[MEAM (force field)] TiN, under an applied pressure of 10 GPa: volume = 9.3 Å³/atom [experiment: TiN (Fm-3m) at ambient pressure: volume 9.51 Å³/atom (diffraction)]
[PET-OMat-S (machine-learned potential)] NbZr3N4 [Pm-3m]: volume = 11.8 Å³/atom
[PBEsol] ZnTe, (001)-plane biaxial strain: -1%: volume = 27.6 Å³/atom [experiment: unstrained ZnTe (F-43m): volume 28.08 Å³/atom (diffraction)]
[PET-OMAD-S (machine-learned potential)] rhombohedral Sb: volume = 29.8 Å³/atom [experiment: volume 30.20 Å³/atom (diffraction)]
[PET-OMAD-S (machine-learned potential)] TaGeSi [I4mm]: volume = 15.1 Å³/atom
[r²SCAN+SOC] LaPd2 [P6/mmm]: volume = 22.6 Å³/atom
[AM05] ordered Sc0.5Al0.5N [R-3m], (0001)-plane biaxial strain: -1.6%: volume = 9.5 Å³/atom
[rVV10] Al3Cu2 [P-3m1], (0001)-plane biaxial strain: -1%: volume = 14.9 Å³/atom
[PET-OMat-S+D3(BJ) (machine-learned potential)] wurtzite AlN [P63mc], +1% biaxial strain in the (0001) plane: volume = 10.6 Å³/atom [experiment: unstrained AlN (P63mc): volume 10.43 Å³/atom (diffraction)]
[GFN1-xTB (tight binding)] diamond cubic Sn, (001)-plane biaxial strain: +0.5%: volume = 34.5 Å³/atom [experiment: unstrained Sn (Fd-3m): volume 34.19 Å³/atom (diffraction)]
[PET-OMat-S (machine-learned potential)] TiAl2 [Immm]: volume = 16.3 Å³/atom [experiment: TiAl2 (Cmmm): volume 16.09 Å³/atom (diffraction)]
[PBEsol] CdTe [P6_3/mmc]: volume = 27.1 Å³/atom [experiment: CdTe (F-43m): volume 34.01 Å³/atom (diffraction)]
[PET-OMat-S (machine-learned potential)] CaCN2 [R-3m], +1.5% uniaxial strain along [0001]: volume = 15.0 Å³/atom [experiment: unstrained CaCN2 (R-3m): volume 14.54 Å³/atom (diffraction)]
[PBEsol] WSiC2 [P3m1]: volume = 11.5 Å³/atom
[LDA] AlGaO3 [R3m], (0001)-plane biaxial strain: -1% (remark: doubtful: it relaxed to a cell whose proportions differ from the given one's by over 8%): volume = 9.5 Å³/atom
[LDA] AlIn2AsSb2 [I-4m2]: volume = 29.8 Å³/atom
[PET-OMAD-S (machine-learned potential)] AlBAs2 [P-4m2]: volume = 18.0 Å³/atom
[PBE] 3C-SiC [F-43m]: volume = 10.5 Å³/atom [experiment: volume 10.35 Å³/atom (diffraction)]
[PET-OMat-S+D3(BJ) (machine-learned potential)] Ca2PI [R-3m]: volume = 28.4 Å³/atom [experiment: volume 29.75 Å³/atom (diffraction)]
[rev-vdW-DF2] graphite (C) [P6_3/mmc]: volume = 8.7 Å³/atom [experiment: volume 8.82 Å³/atom (diffraction)]
[CHGNet 0.3.0 (machine-learned potential)] bcc K: volume = 71.8 Å³/atom [experiment: volume 71.77 Å³/atom (66 K, diffraction)]
[PBEsol] B2 ScCu [Pm-3m]: volume = 16.5 Å³/atom [experiment: volume 17.26 Å³/atom (diffraction)]
[EAM (force field)] hcp Re, (0001)-plane biaxial strain: -2.4%: volume = 14.2 Å³/atom [experiment: unstrained Re (P63/mmc): volume 14.71 Å³/atom (diffraction)]
[PBEsol] RbYS2 [R-3m]: volume = 26.4 Å³/atom [experiment: volume 26.95 Å³/atom (302 K, diffraction)]
[PBE+D3(BJ)] ZnSiN2 [P3m1], (0001)-plane biaxial strain: +1%: volume = 10.7 Å³/atom
[LDA] NaSbTe2 [R-3m]: volume = 29.8 Å³/atom
[PET-MAD-S 1.6 (machine-learned potential)] ordered In0.25Al0.75As [P-43m]: volume = 24.2 Å³/atom
[PET-OMAD-S (machine-learned potential)] Ga3AlAs4 [P-4m2]: volume = 22.8 Å³/atom
[PET-OMAD-S (machine-learned potential)] B3 ZnO, (111)-plane biaxial strain: +3%: volume = 12.2 Å³/atom [experiment: unstrained ZnO (P63mc): volume 11.90 Å³/atom (298 K, diffraction)]
[r2SCAN] CsAu2 [P6/mmm]: volume = 33.2 Å³/atom
[PBEsol] HfSiC2 [P3m1], (0001)-plane biaxial strain: +1.6%: volume = 13.2 Å³/atom
[PBE] AlInAsSb [P3m1]: volume = 29.7 Å³/atom